Calculated properties

## orthorhombic nickel monosilicide [Pnma, No. 62]
DFT-r2SCAN results
length of lattice vector a: 5.136 Å
lattice parameter b: 3.323 Å
lattice parameter c: 5.579 Å
density: 6.054 g/cm³
⟨d$_{NN}$⟩: 2.264 Å
expt.: a = 5.178, b = 3.331 Å (orthorhombic Pnma, Pnma setting, powder XRD, on the paper's own axes), density 5.93 g/cm³

## ilmenite-type MgGeO3 [R-3]
DFT-r2SCAN results
length of lattice vector a: 4.945 Å
lattice parameter c: 13.73 Å
density: 4.967 g/cm³
⟨d$_{NN}$⟩: 1.897 Å
mean Ge–neighbor distance (6 nearest neighbors): 1.909 Å
expt.: a = 4.932, c = 13.723 Å (ilmenite, 40 K, X-ray powder diffraction), density 4.97 g/cm³ (ilmenite)

## rhombohedral ordered Ge$_{0.25}$Si$_{0.75}$ [R3m, No. 160], (0001)-plane biaxial strain: -1.6%
DFT-r2SCAN results
length of lattice vector a: 3.821 Å
lattice parameter c: 19.14 Å
density: 3.231 g/cm³
⟨d$_{NN}$⟩: 2.349 Å
shortest Si–neighbor distance in the first coordination shell: 2.343 Å
longest Si–neighbour distance in the first coordination sphere: 2.399 Å

## rhombohedral CaB$_2$GeO$_6$ [R-3, No. 148]
DFT-HSE06 results
length of lattice vector a: 4.703 Å
lattice parameter c: 15.71 Å
density: 3.813 g/cm³
⟨d$_{NN}$⟩: 1.525 Å

## bcc sodium, (111)-plane biaxial strain: -0.75%
DFT-r2SCAN results
length of lattice vector a: 4.213 Å
⟨d$_{NN}$⟩: 3.637 Å
shortest Na–neighbor distance in the first coordination shell: 3.637 Å
expt.: unstrained Na (bcc, Im-3m): a = 4.24 Å

## wurtzite aluminum phosphide [P6$_3$mc, No. 186], (0001)-plane biaxial strain: -1.6%
DFT-r2SCAN results
length of lattice vector a: 3.800 Å
lattice parameter c: 6.395 Å
density: 2.407 g/cm³
⟨d$_{NN}$⟩: 2.344 Å
shortest P–neighbor distance in the first coordination shell: 2.344 Å
longest P–neighbour distance in the first coordination sphere: 2.373 Å
expt.: unstrained AlP (cubic, F-43m): density 2.4 g/cm³ (300 K)

## tetragonal zirconium tetrachloride [I-42m, No. 121], under an applied pressure of 4 GPa
HSE06+D3 results
length of lattice vector a: 5.031 Å
lattice parameter c: 10.13 Å
density: 3.018 g/cm³
⟨d$_{NN}$⟩: 2.302 Å
shortest Cl–neighbor distance in the first coordination shell: 2.302 Å
longest Cl–neighbour distance in the first coordination sphere: 2.302 Å
expt.: ZrCl4 (P2/c) at ambient pressure: density 2.8 g/cm³ (specific gravity)

## orthorhombic InSc$_2$YN$_4$ [Pmmm, No. 47]
DFT-r2SCAN results
length of lattice vector a: 3.296 Å
lattice parameter b: 4.701 Å
lattice parameter c: 6.518 Å
density: 5.750 g/cm³
⟨d$_{NN}$⟩: 2.307 Å
shortest Y–neighbor distance in the first coordination shell: 2.336 Å

## tetragonal Mn$_4$Mg$_4$Si$_3$Ge [I4mm, No. 107], uniaxial [110] strain of +1%
DFT-r2SCAN results
remark: not the ground state; doubtful: the cells may be in different spin or electronic states, so their differences needn't come from the stated change
length of lattice vector a: 5.546 Å
lattice parameter c: 12.89 Å
density: 3.970 g/cm³
⟨d$_{NN}$⟩: 2.559 Å
shortest Mg–neighbor distance in the first coordination shell: 2.715 Å
longest Mg–neighbour distance in the first coordination sphere: 2.958 Å

## Mg2GeO4 [Imma], at 8 GPa
DFT-r2SCAN results
length of lattice vector a: 5.739 Å
lattice parameter b: 11.61 Å
lattice parameter c: 8.232 Å
density: 4.488 g/cm³
⟨d$_{NN}$⟩: 1.842 Å
shortest O–neighbor distance in the first coordination shell: 1.741 Å
expt.: Mg2GeO4 (olivine, Pnma) at ambient pressure: density 4.04 g/cm³

## triclinic PbGeSi [P-1, No. 2]
DFT-r2SCAN results
length of lattice vector a: 4.183 Å
lattice parameter b: 6.105 Å
lattice parameter c: 7.324 Å
density: 6.298 g/cm³
⟨d$_{NN}$⟩: 2.503 Å
mean Pb–neighbor distance (4 nearest neighbors): 2.766 Å

## hexagonal PtTi$_6$Te$_2$ [P-62m, No. 189]
DFT-r2SCAN results
length of lattice vector a: 7.251 Å
lattice parameter c: 3.573 Å
density: 7.528 g/cm³
⟨d$_{NN}$⟩: 2.691 Å

## tetragonal Al$_4$Ga$_3$ZnLa$_2$ [P-4m2, No. 115]
DFT-r2SCAN results
length of lattice vector a: 4.367 Å
lattice parameter c: 10.64 Å
density: 5.400 g/cm³
⟨d$_{NN}$⟩: 2.711 Å

## rhombohedral Zn$_4$KP$_3$ [R-3m, No. 166]
DFT-PBEsol results
length of lattice vector a: 3.987 Å
lattice parameter c: 33.66 Å
density: 4.230 g/cm³
⟨d$_{NN}$⟩: 2.474 Å
expt.: a = 4.045, c = 34.184 Å (200 K, diffraction)

## cubic InAg$_2$Zr [F-43m, No. 216]
DFT-r2SCAN results
length of lattice vector a: 6.781 Å
density: 8.986 g/cm³
⟨d$_{NN}$⟩: 2.936 Å

## tetragonal potassium tetrafluorozincate [I4/mmm, No. 139]
DFT-r2SCAN results
length of lattice vector a: 4.048 Å
lattice parameter c: 13.05 Å
density: 3.408 g/cm³
⟨d$_{NN}$⟩: 2.191 Å
expt.: a = 4.058, c = 13.109 Å (diffraction)

## orthorhombic AlVTa [Imma, No. 74]
DFT-r2SCAN results
length of lattice vector a: 4.965 Å
lattice parameter b: 5.080 Å
lattice parameter c: 7.311 Å
density: 9.323 g/cm³
⟨d$_{NN}$⟩: 2.653 Å
mean Al–neighbor distance (12 nearest neighbors): 2.754 Å

## cubic InPd$_3$ [Pm-3m, No. 221], (111)-plane biaxial strain: -1.5%
DFT-r2SCAN results
length of lattice vector a: 3.977 Å
density: 11.46 g/cm³
⟨d$_{NN}$⟩: 2.785 Å
shortest In–neighbor distance in the first coordination shell: 2.785 Å
longest In–neighbour distance in the first coordination sphere: 2.839 Å
(111) out-of-plane strain: 1.364 %

## WC-type zirconium monosulfide
DFT-r2SCAN results
length of lattice vector a: 3.456 Å
lattice parameter c: 3.462 Å
density: 5.718 g/cm³
⟨d$_{NN}$⟩: 2.641 Å
mean S–neighbor distance (6 nearest neighbors): 2.641 Å
expt.: a = 3.446, c = 3.445 Å (powder)

## orthorhombic InAlRaTe$_4$ [I222, No. 23], uniaxial [100] strain of +2.4%
DFT-HSE06 results
length of lattice vector a: 7.124 Å
lattice parameter b: 8.707 Å
lattice parameter c: 8.822 Å
density: 5.330 g/cm³
⟨d$_{NN}$⟩: 2.822 Å
shortest Ra–neighbor distance in the first coordination shell: 3.707 Å

## AgPN2 [I-42d]
DFT-r2SCAN results
length of lattice vector a: 4.868 Å
lattice parameter c: 7.447 Å
density: 6.279 g/cm³
⟨d$_{NN}$⟩: 1.831 Å
shortest N–neighbor distance in the first coordination shell: 1.642 Å
longest N–neighbour distance in the first coordination sphere: 1.642 Å

## triclinic Sn$_2$PbZnP$_3$Sb [P1, No. 1]
DFT-r2SCAN results
length of lattice vector a: 6.010 Å
lattice parameter b: 6.188 Å
lattice parameter c: 6.887 Å
density: 5.479 g/cm³
⟨d$_{NN}$⟩: 2.537 Å
shortest Pb–neighbor distance in the first coordination shell: 2.837 Å

## HfCoNiSi3 [R3m]
DFT-r2SCAN results
length of lattice vector a: 3.864 Å
lattice parameter c: 20.09 Å
density: 7.296 g/cm³
⟨d$_{NN}$⟩: 2.345 Å
shortest Co–neighbor distance in the first coordination shell: 2.333 Å
longest Co–neighbour distance in the first coordination sphere: 2.554 Å

## orthorhombic Al$_2$TaTi [Cmmm, No. 65]
DFT-r2SCAN results
length of lattice vector a: 5.625 Å
lattice parameter b: 8.209 Å
lattice parameter c: 2.820 Å
density: 7.212 g/cm³
⟨d$_{NN}$⟩: 2.812 Å

## monoclinic ferrous pyrophosphate [C2/m, No. 12]
DFT-r2SCAN results
length of lattice vector a: 6.528 Å
lattice parameter b: 8.018 Å
lattice parameter c: 4.701 Å
density: 3.930 g/cm³
⟨d$_{NN}$⟩: 1.620 Å
lattice angle β of the conventional cell: 101.3 degrees

## trigonal Cr$_2$HfSiC$_4$ [P3m1, No. 156]
DFT-r2SCAN results
length of lattice vector a: 3.261 Å
lattice parameter c: 9.996 Å
density: 6.468 g/cm³
⟨d$_{NN}$⟩: 1.928 Å

## trigonal InZnCsCl$_6$ [P312, No. 149]
DFT-HSE06 results
length of lattice vector a: 6.537 Å
lattice parameter c: 7.879 Å
density: 2.994 g/cm³
⟨d$_{NN}$⟩: 2.602 Å
mean Cl–neighbor distance (2 nearest neighbors): 2.507 Å

## La2S3 [Pnma]
DFT-HSE06 results
length of lattice vector a: 7.596 Å
lattice parameter b: 4.147 Å
lattice parameter c: 15.87 Å
density: 4.970 g/cm³
⟨d$_{NN}$⟩: 2.883 Å
mean S–neighbor distance (5 nearest neighbors): 2.982 Å
expt.: a = 7.66, b = 4.22, c = 15.95 Å (diffraction, on the paper's own axes), density 5 g/cm³ (orthorhombic)

## trigonal ordered In$_{0.25}$Al$_{0.75}$N [P3m1, No. 156], under an applied pressure of 8 GPa
DFT-r2SCAN results
length of lattice vector a: 3.160 Å
lattice parameter c: 10.34 Å
density: 4.678 g/cm³
⟨d$_{NN}$⟩: 1.886 Å
shortest N–neighbor distance in the first coordination shell: 1.843 Å
longest N–neighbour distance in the first coordination sphere: 2.047 Å

## monoclinic titanium monosilicide [P2$_1$/m, No. 11]
DFT-r2SCAN results
length of lattice vector a: 3.510 Å
lattice parameter b: 3.594 Å
lattice parameter c: 4.996 Å
density: 4.275 g/cm³
⟨d$_{NN}$⟩: 2.465 Å
mean Si–neighbor distance (9 nearest neighbors): 2.568 Å
expt.: TiSi (Pnma): density 4.21 g/cm³ (X-ray)

## monoclinic rubidium ozonide [P2$_1$, No. 4]
DFT-r2SCAN results
length of lattice vector a: 4.269 Å
lattice parameter b: 5.452 Å
lattice parameter c: 5.883 Å
density: 3.284 g/cm³
⟨d$_{NN}$⟩: 1.735 Å
lattice angle β of the conventional cell: 99.71 degrees
expt.: a = 4.363, b = 5.953, c = 5.487 Å (diffraction, on the paper's own axes)

## rhombohedral HfIn$_2$MgO$_6$ [R3, No. 146], uniaxial [11-20] strain of -1.5%
DFT-HSE06 results
length of lattice vector a: 5.390 Å
lattice parameter c: 14.48 Å
density: 7.308 g/cm³
⟨d$_{NN}$⟩: 2.059 Å
shortest Mg–neighbor distance in the first coordination shell: 2.050 Å
longest Mg–neighbour distance in the first coordination sphere: 2.228 Å